DFT results

| Formula | Symmetry | System | Functional | Remark | Result | experimental value |
|---|---|---|---|---|---|---|
| SrZn2PbTeSe3 | Pm | - | vdW-DF3-opt1 | doubtful | harmonic mean of the directional hole effective masses 0.469 m₀ | - |
| Ir$_2$PdSi$_2$ | P4/mbm | at the lattice parameters of Co$_2$PdSi$_2$ | DFT-PBEsol | - | phonon-limited in-plane resistivity ρ$_{ab}$ at 300 K 11.49 μΩ cm; ρ$_c$ (phonon-limited, 300 K) 7.800 μΩ cm; dimensionless electron–phonon coupling λ$_{el}$-ph 0.257; mean free path of electrons at 300 K 13.50 nm | - |
| Fe3Ti2Si | P-3m1 | - | DFT-PBEsol | - | ΔH$_f$ -0.7 eV atom⁻¹ | Fe3Ti2Si (alloy, P63/mmc): formation enthalpy -335.4 kJ/mol (isoperibolic calorimetry) |
| FeCu$_3$ | P4/mmm | - | DFT-PBEsol | - | K$_0$ 167 GPa | - |
| Fr2AgYBr2Cl4 | I4/mmm | - | DFT-r2SCAN | - | frequency of the lowest Γ-point optical mode (negative values denote imaginary frequencies) 22.51 cm-1; direction-averaged optical dielectric constant 3.164; direction-averaged n(0) 1.779; double refraction (n$_e$ − n$_o$) 0.041 | - |
| Rh$_2$In$_2$Sn | P$\bar{3}$m1 | +3% (0001) biaxial strain, out-of-plane dimension fixed | HSEsol | - | mean density of states in a window of roughly ±0.2 eV centred on E$_F$ 0.364 states/eV per atom; total energy per atom referenced to zero strain 32.89 meV/atom; mean in-plane stress (negative in compression) 8.743 GPa | - |
| Ga$_3$BP$_4$ | Amm2 | - | GFN1-xTB (tight binding) | - | cell volume per atom 20 Å³/atom | - |
| Zn3GaAlSe6 | R3m | - | DFT-HSE06 | doubtful: the gap is so narrow that the bands may be inverted | effective mass of electrons 0.12 m₀ | - |
| BeZnS2 | P-4m2 | - | DFT-PBEsol | - | effective mass of electrons 0.41 m₀ | - |
| SrCaHgGe | I$\bar{4}$m2 | - | DFT-HSE06 | - | calculated band gap 0.3 eV | - |
| L21 MnRh$_2$Ti | - | - | DFT-r2SCAN | - | density 8.941 g/cc; mean nearest-neighbour distance 2.650 Å; a-axis length 6.120 Å; mean bond length between the Ti site and its 8 nearest neighbours 2.650 Å | - |
| NaLiMgCl4 | P2/m | - | DFT-PBEsol | - | isotropic shear modulus μ (Hill approximation) 13.97 GPa; modulus of elasticity (Hill average) 34.67 GPa; highest phonon frequency at q = 0 for the cell used in the calculation 344.2 cm-1; mixing energy relative to Li$_2$MgCl$_4$ and Na$_2$MgCl$_4$ in the Cmmm structure -1.050 meV/atom; ν$_{VRH}$ 0.241; longitudinal acoustic velocity (polycrystalline average) 4.342 km s⁻¹ | - |